First-principles data

We ran PBEsol+U on Ge2LaO8Ta (I-4m2, #119) and found that its volume is 13 Å³/atom.
We ran HSE06 on YInN2 (R-3m) (on the lattice of ScInN2) and found that its computed smallest direct gap is 4.031 eV.
We ran PET-OMAD-S (machine-learned potential) on Cl2SSi (C2/m, #12) (remark: doubtful: it includes the strain energy of another functional's geometry) and found that its formation energy is -0.2 eV/atom.
When CrO12W3 (P4/mmm, #123) is calculated with LAK, the density of states within about 0.4 eV of the Fermi level is 0.276 states/eV per atom.
We ran HSE06 on OPb (P4/nmm, #129) (same cell size and shape as SnO) and found that its computed band gap is 0.9 eV. As measured, unstrained OPb (tetragonal, P4/nmm) has a band gap of 1.9 eV (indirect).
We ran PBE on In3AsSb2 (Imm2) (at 4 GPa) and found that its computed band gap is 0.0 eV.
We ran PBEsol on ZnS (P63mc) (+3% biaxial strain in the (0001) plane, other dimensions held) and found that its electron effective mass is 0.16 m_e. Measurements on unstrained ZnS (phase not stated) find an electron mass of 0.28 m_e (300 K).
When GdLaO2S (P3m1, #156) (ε_[11-20] = -3%, uniaxial) is calculated with PBE, the volume is 18 Å³/atom.
We ran PBE on Al2PSb (R3m, #160) and found that its volume is 25 Å³/atom.
We ran PBE on BaO2Zn (P3121, #152) and found that its lattice constant a is 5.970 Å, its lattice constant c is 6.826 Å, its density is 5.550 g/cm³, its mean distance to the nearest neighbour is 2.135 Å, its shortest distance from Zn to its first shell of neighbours is 1.950 Å and its longest distance from Zn to its first shell of neighbours is 2.064 Å. As measured, it has a = 5.927, c = 6.707 Å (diffraction).
We ran PBE on Li2PbSn (P4/mmm, #123) (ε_[110] = +1.5%, uniaxial) and found that its mean transverse strain is -0.330 %.
We ran PW91 on CPbSiSn (P3m1, #156) and found that its formation energy is 0.6 eV/atom.